First-principles data

## B20 RuGe (space group P2$_{1}$3)
revPBE+D3 results
formation energy: -0.38 eV/atom

## BaMnF$_{4}$ (space group Cmc2$_{1}$)
B3LYP results
bulk modulus K: 56 GPa

## CeSi (space group Pnma)
DFT-PBE results
formation energy: -0.65 eV/atom

## marcasite RuP$_{2}$
HSE06+D3 results
calculated bandgap energy: 1.01 eV
experiment: band gap = 1.0 eV (powder, 300 K, handbook value)